Computed values

At the HSE06 level, cubic Co2Si (dicobalt silicide) (space group Fm-3m) ((001) plane strained biaxially by -1%) (remark: doubtful) shows an average volume per atom of 13.1 Å³/atom. In experiments on unstrained Co2Si (Pnma), the volume is 10.89 Å³/atom (diffraction).
According to r²SCAN-L, tetragonal RuAl2 (space group P4/mmm) has a ΔE_f of -0.53 eV atom⁻¹.
According to WC, triclinic Rb3GaF6 (space group P-1) has an average electron effective mass of 0.50 m₀.
At the PBEsol level, tetragonal AgInSiS4 (space group I-4) shows a static ε_r of 9.8.
According to PBEsol, monoclinic ordered Sn0.5Ge0.5S2 (space group P21) has a static ε_r of 15.8.
At the WC level, tetragonal BaCdTe2 (space group I-4m2) (in the unit cell of BaCuTe2) shows a density of states within about 0.2 eV of the Fermi energy of 0.172 states/eV per atom and an average v_F of 5.320 10⁵ m/s.
At the PBEsol+DMFT level, trigonal Fe2Ga2S5 (space group P-3m1) (remark: not the ground state) shows a largest persistent d-electron local moment in the paramagnet of 3.760 μ_B and a largest instantaneous d-shell magnetic moment of 3.797 μ_B.
At the r²SCAN+SOC level, trigonal Be3PbS3Se (space group P3m1) shows a calculated direct band gap of 0.539 eV.
According to PBEsol, ZrTi2Ni3Si3 (space group P3m1) has a VRH shear modulus G of 95.41 GPa, an E_Hill of 240.3 GPa, an elastic stiffness constant C11 of 297.6 GPa, an elastic stiffness constant C12 of 100.8 GPa and an elastic stiffness constant C13 of 102.1 GPa.
At the LDA level, orthorhombic Ga3PSb2 (space group Imm2) shows a ΔE_f of -0.20 eV atom⁻¹.
At the PET-MAD-S 1.6+D3(BJ) (machine-learned potential) level, AlBAs2 (space group R3m) (+2% biaxial strain in the (0001) plane) shows an average volume per atom of 18.6 Å³/atom.
According to MACE-MPA-0 (machine-learned potential), cubic LiRhIn2 (space group Fm-3m) (remark: without LO-TO splitting) has an ω_max(Γ) of 310 1/cm.
According to PBEsol, monoclinic Pb2Te5 (space group C2/m) has a density of states within about 0.2 eV of the Fermi energy of 0.130 states/eV per atom.
At the DD-r²SCANH level, monoclinic ordered Mg0.5Zn0.5O (space group Cm) shows a calculated bandgap of 5.07 eV. Experiment gives Mg0.5Zn0.5O (alloy) a band gap of 4.5 eV (film).
At the PBEsol level, AlB2-type tantalum diboride (space group P6/mmm) shows a phonon resistivity ρ_ph perpendicular to c at room temperature of 9.595 μΩ-cm, a c-axis resistivity due to electron-phonon scattering at room temperature of 9.375 μΩ-cm, an EPC constant λ of 0.854 and an electron mean free path at room temperature of 6.641 nm. In experiments on it, the resistivity is 37 μΩ cm (hexagonal).
At the B1WC level, cubic cesium sodium iron chloride (strained +2.25% in shear between [001] and [110]) shows a max. atomic spin moment m_s of 4.025 μ_B, an energy relative to the unstrained structure of 0.574 meV per atom and a σ_shear of 0.264 GPa. Measurements on unstrained Cs2NaFeCl6 (Fm-3m) find an ordered moment of 3.4 μB (for Fe, 1.5 K, neutron powder diffraction).
According to r2SCAN, monoclinic Ba2Bi2O2Te3 (space group C2/m) has an average volume per atom of 30.8 Å³/atom.
At the optB86b-vdW level, orthorhombic Sc4As3Te (space group Cmmm) shows a density of states within about 0.2 eV of the Fermi energy of 0.295 states/eV per atom.
At the MACE-MPA-0 (machine-learned potential) level, tetragonal MoPt2Ni (space group P4/mmm) shows a VRH shear modulus G of 96.95 GPa, an E_Hill of 257.4 GPa, an elastic stiffness constant C11 of 340.4 GPa, an elastic stiffness constant C12 of 206.7 GPa, an elastic stiffness constant C13 of 194.4 GPa and an elastic stiffness constant C33 of 370.9 GPa.
According to PET-MAD-S 1.6+D3(BJ) (machine-learned potential), Zn6Te5S (space group Cm) (remark: without LO-TO splitting) has an ω_max(Γ) of 286 1/cm.
According to PBEsol, ZrO2 (space group Pca21) (-1% biaxial strain in the (010) plane) has a static ε_r of 25.2. In experiments on ZrO2 (phase not stated), the static permittivity is 25 (gate dielectric).
At the HSE06+BSE level, monoclinic Sc2HfO5 (space group C2/c) (in the unit cell of Lu2HfO5) shows an E_b (lowest direct exciton) of 0.716 eV, a lowest bright exciton energy of 5.153 eV and a refractive index at 589 nm including excitonic effects of 2.129.
At the HSE06 level, Hf2PtH2 (space group I4/mmm) shows an elastic stiffness constant C33 of 225.0 GPa, an elastic stiffness constant C44 of 57.96 GPa, a Poisson's ratio (Hill) of 0.389, an aggregate compressional wave velocity V_P of 3.894 km/s, an isotropic aggregate V_S of 1.659 km/s and a Debye temperature Θ_D from the average sound velocity of 239.8 K.
At the LDA level, Ga3ScO6 (space group R-3) shows an average electron effective mass of 0.29 m₀.
At the PET-OMAD-S (machine-learned potential) level, Y2Pt3PdAl2 (space group P3m1) shows a bulk modulus K of 126 GPa.
At the r²SCAN0 level, LaHBrI (space group R3m) (at 0.5 GPa) shows a calculated bandgap of 5.42 eV.
At the PBEsol level, cubic Li6AsO5I (space group F-43m) (remark: doubtful) shows a direction-averaged hole mass m_h (harmonic mean) of 2.558 m₀.
At the HSE06 level, orthorhombic ScGaAl (space group Pmma) shows a calculated bandgap of 0.00 eV.
According to HSE06, In4AsPSb2 (space group I-4) (-1% uniaxial strain along [001]) has a calculated direct band gap of 0.475 eV, an energy relative to the unstrained structure of 0.434 meV per atom and a longitudinal stress in uniaxial tension (+) or compression (−) of -0.544 GPa.
According to r2SCAN, BaSrCuZn (space group R3m) (remark: doubtful) has an average v_F of 3.814 10⁵ m/s.
At the PET-OMat-S+D3(BJ) (machine-learned potential) level, trigonal CaAlSnH (space group P3m1) shows a ΔE_f of -0.41 eV atom⁻¹.
According to r²SCAN+D3(BJ), CdI2-type titanium(IV) telluride (+1% strain applied along the [1-100] axis) has a length of lattice vector a of 3.807 Å, a lattice constant c of 6.520 Å, a ρ of 6.188 g/cm3, an average nearest-neighbor distance of 2.761 Å, a shortest center-to-vertex distance in the Te coordination polyhedron of 2.761 Å and a maximum first-shell bond length around tellurium of 2.769 Å. When unstrained TiTe2 (CdI2 type, P-3m1) is measured, a = 3.764 Å (X-ray diffraction). When unstrained TiTe2 (P-3m1) is measured, the density is 6.24 g/cm³.